DFT results

V3O4 in I4_1md | r²SCAN+U | compression modulus: 197 GPa
BaLaFe4As4 in P4/mmm | r2SCAN meta-GGA | compression modulus: 73 GPa
Bi2UO6 in Pca2_1 | r2SCAN meta-GGA | compression modulus: 41 GPa
Tl2Cd3Te4 in C2/c | r²SCAN+rVV10 | compression modulus: 26 GPa
Li4CaF6 in P4/mmm | r2SCAN meta-GGA | compression modulus: 71 GPa
FeCoAs2 in Cm | r2SCAN meta-GGA | compression modulus: 59 GPa
Rh5BeAl4 in P4/mmm | r2SCAN meta-GGA | compression modulus: 217 GPa
Mn2BN in P-6m2 | r2SCAN meta-GGA | compression modulus: 346 GPa
Ba3Mg4Hg2Bi6 in C2/m | r2SCAN meta-GGA | compression modulus: 34 GPa
NiSi in Pmmn | r2SCAN meta-GGA | compression modulus: 186 GPa [experiment: bulk modulus 162 GPa (powder, 300 K, diamond anvil cell XRD to 44 GPa)]
CaIrO3-type NaCoF3 | r²SCAN+U | compression modulus: 72 GPa
BCN in P2/m | r2SCAN meta-GGA | compression modulus: 400 GPa
Cd4Zn7CoMo12O48 in P1 | r²SCAN+U | compression modulus: 77 GPa
MgCr2C in P6_3/mmc | DFT (PBEsol) | compression modulus: 133 GPa
TlSbO3 in P-31c | r²SCAN+rVV10 | compression modulus: 44 GPa
Li2IrPtCdAl3 in Pmm2 | r²SCAN+rVV10 | compression modulus: 129 GPa